Calculated properties

Compound; Space group; Case; Method; Remark; Computed largest gap near EF [eV]; Computed gap between the highest occupied and lowest unoccupied levels [eV]; measured
rhombohedral LaAlO3; R-3c; -; mBEEF; -; 4.492; 4.492; band gap 5.6 eV (single crystal, optical measurement)
BaSrBiSbO6; R3; Ti substituting for Bi, 1 in 4; TM; -; 1.860; 0.000; -
In2Al2As3Sb; Amm2; substitutional Zn on the Al site, 12.5% Zn doping; HSE; -; 0.345; 0.000; -
H4FeO2Br2; C2/m; substitutional Cr on the Fe site, sublattice concentration 1/5; GGA-PBEsol; doubtful: the moment doesn't fit the electron count, so bands are partly filled on this k-mesh; 0.442; 0.000; -